Computed values

Formula & Space group & Case & Theory & Remark & Result & experiment \\
\hline
MnFe$_{2}$CoB$_{2}$ & Cm & (001) biaxial strain, ε = +0.8% & DFT (PBE) & - & length of lattice vector a 7.121 Å; b lattice parameter 4.213 Å; c 5.044 Å; crystallographic density D$_{x}$ 7.654 g cm⁻³; ⟨d$_{NN}$⟩ 2.137 Å; shortest B–X distance (X in the first shell) 2.099 Å & - \\
NaInO$_{2}$ & R-3m & (0001) biaxial strain, ε = +2.4% & DFT (PBE) & without LO-TO splitting & highest phonon wavenumber at q = 0 (without LO–TO splitting) 440 cm^-1 & - \\
InBAsP & Pmn21 & -1.6% biaxial strain in the (001) plane & PET-OMAD-S+D3(BJ) (machine-learned potential) & - & strain energy 4.529 meV atom⁻¹; average in-plane stress (tensile positive) -2.517 GPa & - \\
AlN & Fm-3m & +1.6% biaxial strain in the (111) plane & DFT (PBE) & - & theoretical minimum direct energy gap 5.190 eV & AlN (F-43m): smallest direct gap = 5.93 eV (film, spectroscopic ellipsometry) \\
Ni$_{3}$CuAl$_{4}$ & R-3m & (0001)-plane biaxial strain: +2%, cell clamped out of plane & EAM (force field) & - & strain energy 5.367 meV atom⁻¹; average in-plane stress (tensile positive) 2.998 GPa & - \\
Fe2PtNi9 & P4/mmm & +2% uniaxial strain along [100], other dimensions held & DFT (PBE) & - & N(E) within ~0.4 eV of E$_{F}$ 1.108 states/eV per atom; spin polarization ratio near the Fermi energy -55.42 %; maximum local spin moment 2.915 μ_B; strain energy 3.643 meV atom⁻¹; stress along the uniaxial loading direction (positive for tension) 5.172 GPa & - \\
HgBe4SSe4 & Imm2 & - & DFT (PBEsol) & - & arithmetic mean of the Voigt and Reuss shear moduli 41.34 GPa; VRH Young's modulus 104.9 GPa; ν (Hill average) 0.269; polycrystalline longitudinal elastic wave velocity v$_{l}$ 4.962 km/s; polycrystalline transverse sound velocity 2.792 km/s & - \\
ordered InTe$_{0.5}$Se$_{0.5}$ & P-6m2 & - & DFT-LDA & without LO-TO splitting & highest phonon wavenumber at q = 0 (without LO–TO splitting) 218 cm^-1 & - \\
Cs$_{2}$YAgF$_{6}$ & Fm-3m & (110) biaxial strain, ε = +3% & r2SCAN meta-GGA & - & conduction-band effective mass 0.55 m₀ & - \\
BaSrNiWO$_{6}$ & F-43m & uniaxial strain ε = +1.6% along [001] & PET-OMat-S (machine-learned potential) & - & volume per atom 13.4 Å³ per atom & - \\
Ge2TeSe & - & sheet & HSE06@PBE & - & theoretical minimum direct energy gap 1.198 eV & - \\
ordered PbS$_{0.5}$Se$_{0.5}$ & P4/mmm & (001) biaxial strain, ε = +2.4% & DFT (PBEsol) & - & volume per atom 28.2 Å³ per atom & - \\
MgZrF6 & Fm-3m & at 10 GPa & DFT (PBE) & - & length of lattice vector a 7.784 Å; crystallographic density D$_{x}$ 3.232 g cm⁻³; ⟨d$_{NN}$⟩ 1.917 Å; shortest Mg–X distance (X in the first shell) 1.907 Å; d$_{max}$ from Mg to its first coordination shell 1.907 Å; volume change -9.792 % & - \\
InAlO$_{3}$ & R-3c & - & DFT (PBEsol) & - & incompressibility 197 GPa & - \\
TiSiO4 & Cmmm & -1.5% biaxial strain in the (010) plane & HSE03 & - & theoretical bandgap 2.40 eV & - \\
Sc$_{5}$AlN$_{6}$ & C2/m & uniaxial strain ε = +0.5% along [100] & DFT (PBE) & - & theoretical bandgap 0.20 eV & - \\
TiCo$_{2}$Al$_{2}$ & I4/mmm & (001) biaxial strain, ε = +2% & DFT (PBE) & - & lattice strain Δd/d$_{0}$ of the (001) planes -3.022 % & - \\
Sn4As3 & R-3m & +1.2% uniaxial strain along [1-100] & DFT (PBEsol) & - & strain averaged over the two transverse directions -0.392 % & - \\
Mn$_{6}$InSnC$_{2}$ & P4/mmm & - & DFT (PBEsol) & - & crystallographic density D$_{x}$ 8.537 g cm⁻³; ⟨d$_{NN}$⟩ 2.084 Å; length of lattice vector a 5.445 Å; c 3.852 Å; average In-site bond length (12 nearest neighbors) 2.731 Å & - \\
ordered Sn$_{0.5}$Si$_{0.5}$O$_{2}$ & P2 & (100) biaxial strain, ε = -2.4% & DFT (PBEsol) & - & d$_{max}$ from Si to its first coordination shell 1.651 Å; lattice strain Δd/d$_{0}$ of the (100) planes 1.678 % & - \\
Zn4GeSi3N8 & P-4 & +0.8% biaxial strain in the (110) plane & r2SCAN meta-GGA & doubtful & hole conductivity effective mass (directional harmonic mean) 1.356 m₀ & - \\
InBi & R-3m & - & PW91 & doubtful: it includes the strain energy of another functional's geometry & total-energy difference E − E_F-43m 77.06 meV atom⁻¹ & - \\
MgZn$_{2}$Se$_{3}$ & Imm2 & - & HSE06@PBE & - & theoretical minimum direct energy gap 2.855 eV & - \\
Mg$_{3}$InGaO$_{6}$ & R3m & - & SevenNet-l3i5 (machine-learned potential) & - & volume per atom 12.2 Å³ per atom & - \\
ordered Hf$_{0.5}$Zr$_{0.5}$O$_{2}$ & P-4m2 & - & optB88-vdW & - & theoretical bandgap 4.33 eV & - \\
CsRbBiTlCl6 & F-43m & - & rev-vdW-DF2 & - & lowest zone-center optical phonon frequency (negative if imaginary) -54.00 cm^-1 & - \\
Mg$_{3}$PAs & Pmm2 & - & SevenNet-l3i5 (machine-learned potential) & - & arithmetic mean of the Voigt and Reuss shear moduli 31.64 GPa; VRH Young's modulus 79.22 GPa & - \\
Sn$_{4}$C$_{3}$Ge & P-43m & - & r2SCAN+rVV10 & - & theoretical bandgap 0.00 eV & - \\
NiPdGeSi & Pm & - & DFT (PBE) & - & volume per atom 14.5 Å³ per atom & - \\
LuBiAl$_{2}$O$_{6}$ & R3 & (0001) biaxial strain, ε = +2.4% & HSE06@PBE & - & theoretical bandgap 4.02 eV & - \\
CdMnTe$_{2}$ & I-42d & at p = 1.5 GPa & DFT (PBEsol) & - & crystallographic density D$_{x}$ 5.635 g cm⁻³; ⟨d$_{NN}$⟩ 2.694 Å; minimum nearest-neighbour distance for Cd 2.788 Å & - \\
Ga$_{3}$AlP$_{3}$Sb & Pmm2 & - & r2SCAN+D3(BJ) & - & theoretical minimum direct energy gap 1.117 eV & - \\